{"formula": "Li12As2BiP", "sg": "Imm2", "xc": "PBEsol+D3(BJ)", "theoretical electronic band gap [eV]": 0.28}
{"formula": "HgZnSe2 (mercury zinc selenide)", "sg": "Pm", "xc": "DFT (PBEsol)", "theoretical electronic band gap [eV]": 0.00}
{"formula": "Ti3Zr3VBi2", "sg": "P-62m", "case": "on the lattice of Hf3Zr3VBi2", "xc": "hybrid DFT (HSE06)", "theoretical electronic band gap [eV]": 0.00}
{"formula": "C10H6Cl2N2O4", "sg": "P-1", "xc": "DFT (LDA)", "theoretical electronic band gap [eV]": 1.27}
{"formula": "CsCl-type IrGa", "sg": "Pm-3m", "xc": "DFT (PBEsol)", "theoretical electronic band gap [eV]": 0.00}
{"formula": "PbSO3", "sg": "P2_1/m", "xc": "HSE06@PBE", "theoretical electronic band gap [eV]": 4.36}
{"formula": "CoNiAgCu intermetallic", "sg": "Pmm2", "xc": "HSE12s", "theoretical electronic band gap [eV]": 0.00}
{"formula": "Ni3P2 (nickel phosphide)", "sg": "P-4m2", "xc": "DFT (r2SCAN)", "theoretical electronic band gap [eV]": 0.00}
{"formula": "alpha-cristobalite GeO2", "sg": "P41212", "case": "-2.4% uniaxial strain along [110], other dimensions held", "xc": "GW (G0W0@PBEsol)", "theoretical electronic band gap [eV]": 5.98, "observed": "unstrained GeO2 (rutile, P42/mnm): band gap 4.68 eV (10 K, optical absorption)"}
{"formula": "Ti5Cu3Pt2", "sg": "P3m1", "xc": "hybrid DFT (HSE06)", "theoretical electronic band gap [eV]": 0.00}
{"formula": "NpIr2Si2 (neptunium iridium silicide)", "sg": "P4/nmm", "xc": "r2SCAN+SOC", "remark": "not the ground state", "theoretical electronic band gap [eV]": 0.00}
{"formula": "Ti4PbSn intermetallic", "sg": "P-6m2", "xc": "LAK", "theoretical electronic band gap [eV]": 0.00}
{"formula": "MoP2 (molybdenum phosphide)", "sg": "Cmc2_1", "case": "pressurized to 12 GPa", "xc": "BEEF-vdW", "theoretical electronic band gap [eV]": 0.00, "observed": "MoP2 (orthorhombic Cmc21) at ambient pressure: band gap 0 eV (metallic, no gap)"}
{"formula": "Li2GeTe3", "sg": "P1", "xc": "hybrid DFT (HSE06)", "theoretical electronic band gap [eV]": 1.03}
{"formula": "Ga5Al3Se7S", "sg": "P3m1", "xc": "DFT (r2SCAN)", "theoretical electronic band gap [eV]": 1.30}
{"formula": "XeCl2", "sg": "I4/mmm", "xc": "DFT (LDA)", "theoretical electronic band gap [eV]": 2.41}